Compound & Symmetry & Theory & Result & measured \\
\hline
rhombohedral Ta$_7$V$_6$ & #166 & r2SCAN & bulk elastic modulus 208 GPa & - \\
trigonal K$_2$Sn$_2$Si$_2$O$_7$ & #164 & r2SCAN & energy separation between the two highest valence bands 1.24 eV & - \\
monoclinic silver metaborate (AgBO$_2$) & #15 & r2SCAN+rVV10 & C11 251 GPa; C12 71.2 GPa; C13 91.4 GPa; C22 98.1 GPa; C23 27.8 GPa; C33 240 GPa & - \\
rhombohedral Ta$_{12}$W & #166 & r2SCAN & volume-normalized absorption cross section of a small nanosphere in water (400–700 nm) 11 μm²/μm³; volume-normalized absorption cross section of a small nanosphere in water (700–1350 nm) 3.1 μm²/μm³ & - \\
RbBa2BiO5 & Immm & r2SCAN shifted to the HSE06 gap & RI at 589 nm (along a) 2.00; n (E ∥ b, λ = 589 nm) 2.01; refractive index for 589 nm light polarised parallel to the c-axis 2.08 & - \\
hexagonal Ca$_5$Ga$_5$Sn & #187 & r2SCAN & atomic volume 24 Å3/atom & - \\
hexagonal PbCdOS & #186 & r2SCAN & in-plane (ab) hole effective mass 1.1 mₑ; hole effective mass along [001] 2.1 mₑ & - \\
orthorhombic Li$_5$CrI$_8$ & #65 & r2SCAN+U+rVV10 & pressure derivative of the band gap -50.6 meV/GPa; calculated band gap volume deformation potential 0.97 eV; calculated dE_g^dir/d ln V 0.58 eV; d ln M/d ln V 0.12; bulk modulus of elasticity 19.2 GPa & - \\
Ag15In4Sn & P4/mmm & r2SCAN & Fermi-level density of states g(E$_F$) in the presence of SOC 0.27 per eV per atom & - \\
tetragonal SrAlGeF & #129 & r2SCAN & onset of interband transitions 0.38 eV; solar absorptance of an opaque sample 67 %; VLT (10 nm film) 55 %; hyperbolic bandwidth 0.00 eV; mean imaginary part of the interband dielectric function from 800 to 2500 nm 0.45 & - \\
rhombohedral Ca$_2$LaRh$_9$ & #166 & r2SCAN & plasma frequency ω$_p$ 3.39 eV; rms band velocity at the Fermi level 2.88 ×10⁵ m/s; product of electrical resistivity ρ and carrier mean free path λ 14.1 ×10⁻¹⁶ Ω m²; ω$_p$,min 2.36 eV; ω$_p$,max 3.81 eV; resistivity × MFP along the best axis 11.9 ×10⁻¹⁶ Ω m² & - \\
RbLi2BiCl6 & R-3 & r2SCAN+SOC & magnitude of the valence-band spin splitting 0.00 meV; valence-band spin-splitting strength α$_v$ 0.00 eV Å; conduction-band spin splitting Δ$_c$ 0.00 meV; SOC-induced spin-splitting parameter α (conduction band) 0.00 eV Å & - \\
tetragonal RbMnBr$_2$F & #123 & r2SCAN+U+rVV10 & shortest Mn–F bond length 2.04 Å; shortest Mn–Br bond length 2.76 Å; shortest Rb–Br bond length 3.43 Å & - \\
monoclinic NiV$_2$S$_4$ & #12 & r2SCAN & Weiss constant θ 83 K & - \\
orthorhombic Rb$_2$KAgO$_2$ & #58 & r2SCAN+rVV10 shifted to the HSE06 gap & RI at 589 nm (along a) 1.92; n (E ∥ b, λ = 589 nm) 1.93; refractive index for 589 nm light polarised parallel to the c-axis 1.89 & - \\
orthorhombic ordered K$_{0.25}$Na$_{0.75}$Br & #65 & r2SCAN+rVV10 & avg. Bader vol. (K) 20.0 Å3; avg. Bader vol. (Na) 9.9 Å3; avg. Bader vol. (Br) 43.6 Å3 & - \\
monoclinic gadolinium pyrosilicate (Gd$_2$Si$_2$O$_7$) & #12 & r2SCAN & C44 70.6 GPa; C55 81.3 GPa; C66 46.9 GPa; C15 -21.9 GPa; C25 41.6 GPa; C35 14.2 GPa & - \\
orthorhombic Mg$_6$Pd$_2$In & #71 & r2SCAN & Pd 4d projected DOS at the Fermi level (states/eV per Pd atom) 0.10; In 5s projected DOS at the Fermi level (states/eV per In atom) 0.048; In 5p projected DOS at the Fermi level (states/eV per In atom) 0.50 & - \\
monoclinic Na$_3$PaPu$_2$N$_6$ & #12 & r2SCAN & maximum integrated spin magnetization within an atomic sphere 3.10 Bohr magnetons & - \\
orthorhombic Na$_2$MnTe$_2$ & #72 & r2SCAN+rVV10 & electron DOS mass m$_{de}$ 1.0 mₑ; effective density of states in the conduction band at 300 K 2.6e+19 per cm³; E(next same-spin CB) − E(lowest CB) 0.12 eV; m$_h$* 2.5 mₑ; valence-band density-of-states effective mass 4.9 mₑ; effective density of states in the valence band at 300 K 2.7e+20 per cm³ & - \\
tetragonal HoCuAs$_2$ & #129 & r2SCAN & atomic volume 18 Å3/atom & volume 18.34 Å³/atom (diffraction) \\
YMnCuSi2 & I-4m2 & r2SCAN+SOC & MAE per unit volume -0.38 MJ/m³; magnetic anisotropy ΔE -0.19 meV per magnetic atom; spin-only saturation magnetization μ₀M_s 0.50 T & - \\
monoclinic Cs$_2$Na$_2$ThO$_4$ & #12 & r2SCAN & electron occupation of the 2p subshell per oxygen atom 5.1; occupied O 2p band center relative to the valence band maximum -1.05 eV & - \\
hexagonal holmium digallide (HoGa$_2$) & #191 & r2SCAN & avg. Bader vol. (Ho) 17.7 Å3; avg. Bader vol. (Ga) 21.7 Å3 & - \\